DFT results

PET-OMAD-S (machine-learned potential) run on Hf2VMo2 in #166, uniaxially strained by +2.4% along [11-20] (remark: without LO-TO splitting) finished: maximum zone-center phonon frequency (no LO-TO splitting) = 223 cm^-1
r2SCAN meta-GGA run on HZnOF in #62 finished: wavenumber of the lowest-lying optical phonon at the Brillouin zone centre (negative if imaginary) = 71.20 cm^-1
GGA-PBEsol run on L21 TiCu2In finished: N(E) within ~0.2 eV of E_F = 0.482 states/eV per atom, mean Fermi velocity ⟨v_F⟩ = 4.435 10⁵ m/s, arithmetic mean of the Voigt and Reuss shear moduli = 52.12 GPa, VRH Young's modulus = 138.6 GPa, C11 = 164.9 GPa, C12 = 120.7 GPa
HISS run on NbSe in P63/mmc, on the lattice of NbS finished: N(E) within ~0.2 eV of E_F = 0.469 states/eV per atom, mean Fermi velocity ⟨v_F⟩ = 7.007 10⁵ m/s
PET-OMat-S (machine-learned potential) run on Cs5CuSb2 in #166 finished: arithmetic mean of the Voigt and Reuss shear moduli = 3.66 GPa, VRH Young's modulus = 9.99 GPa, C11 = 21.41 GPa, C12 = 11.09 GPa, C13 = 3.85 GPa, C33 = 29.83 GPa
r2SCAN meta-GGA run on ScPt2Ag in #139 finished: in-plane ρλ product = 15.24 10⁻¹⁶ Ω m², bulk resistivity × MFP, c direction = 12.69 10⁻¹⁶ Ω m²
HSE06 hybrid DFT run on Cs2NaTaSe4 in #121 finished: calculated lowest direct bandgap = 2.939 eV
GGA-PBEsol run on YScAl2N4 in #160 finished: bulk modulus B_0 = 212 GPa
PET-MAD-S 1.6 (machine-learned potential) run on CdSc3Ag2 in #123 finished: bulk modulus B_0 = 75 GPa
SevenNet-l3i5 (machine-learned potential) run on K6OTe2 in #225 (remark: without LO-TO splitting) finished: maximum zone-center phonon frequency (no LO-TO splitting) = 270 cm^-1
GGA-PBEsol run on Ti3Pt2CoAl3 in #189 (remark: without LO-TO splitting) finished: maximum zone-center phonon frequency (no LO-TO splitting) = 365 cm^-1
MACE-MPA-0 (machine-learned potential) run on Zr2Ru3PtSi3 in #38 finished: bulk modulus B_0 = 204 GPa
HSE06 hybrid DFT run on Rb2SeI4 in I4/mmm finished: wavenumber of the lowest-lying optical phonon at the Brillouin zone centre (negative if imaginary) = 23.75 cm^-1
HSE06 hybrid DFT run on Si4GeSn3 in #3, uniaxially strained by +1.2% along [001] (remark: doubtful) finished: calculated lowest direct bandgap = 0.249 eV
mBEEF run on AuAg2Sn in #119 (remark: doubtful: it includes the strain energy of another functional's geometry) finished: E_f = -0.1 eV atom⁻¹
HSEsol run on CaNb2Pt2 in #139 finished: volume = 20 Å³/atom
r2SCAN meta-GGA run on RbKSn2Sb2 in #99 finished: N(E) within ~0.2 eV of E_F = 0.443 states/eV per atom
r2SCAN meta-GGA run on InGa6As5Sb2 in #44, -2% biaxial strain parallel to (001) finished: total energy per atom referenced to zero strain = 6.877 meV atom⁻¹, average in-plane stress (σ_xx + σ_yy)/2 (tensile > 0) = -2.251 GPa
HSE06 hybrid DFT run on Au8SF6 in #148 finished: volume = 17 Å³/atom
GGA-PBEsol run on In2GaAlSb4 in #82 (remark: without LO-TO splitting) finished: maximum zone-center phonon frequency (no LO-TO splitting) = 306 cm^-1
r2SCAN meta-GGA run on IrSnTe in #14, -3% biaxial strain parallel to (001) finished: lattice constant a = 6.501 Å, unit-cell edge length b = 6.408 Å, length of lattice vector c = 6.819 Å, theoretical density = 11.15 g/cm³, average nearest-neighbor distance = 2.595 Å, minimum first-shell coordination distance d_min of Te = 2.578 Å
HSE06 hybrid DFT run on Li2AcGaSe3S in Cm finished: calculated lowest direct bandgap = 2.887 eV, hole eff. mass (directional harmonic avg.) = 0.632 m0
DSH run on CaYAgS3 in #12 finished: calculated lowest direct bandgap = 2.166 eV
r2SCAN+D3(BJ) run on Hf2TaSe4Te2 in #12 finished: E_f = -1.1 eV atom⁻¹
GGA-PBEsol run on ScRh3C in #221 finished: volume = 13 Å³/atom
GW (G₀W₀@HSE06) run on cadmium metastannate (CdSnO3) in #11 finished: calculated band gap E_g = 2.8 eV [experiment: CdSnO3 (Pnma): band gap = 3.0 eV (powder)]
rVV10 run on ScBiSe2Cl2 in #8 finished: volume = 28 Å³/atom
r2SCAN meta-GGA run on LuYO3 in P2/m finished: hole eff. mass (directional harmonic avg.) = 0.972 m0, highest Gamma-point phonon wavenumber of the calculated cell = 604.5 cm^-1
PET-OMat-S (machine-learned potential) run on CaLa2Ru in P4/mmm finished: volume = 32 Å³/atom
r2SCAN+rVV10 run on MgGeO2 in #186 finished: hole eff. mass (directional harmonic avg.) = 1.099 m0
HSE06 hybrid DFT run on Cs2SrCdBi2 in P-4m2 finished: E_f = -0.6 eV atom⁻¹
r2SCAN meta-GGA run on NiCuAg3 in #8 finished: volume = 15 Å³/atom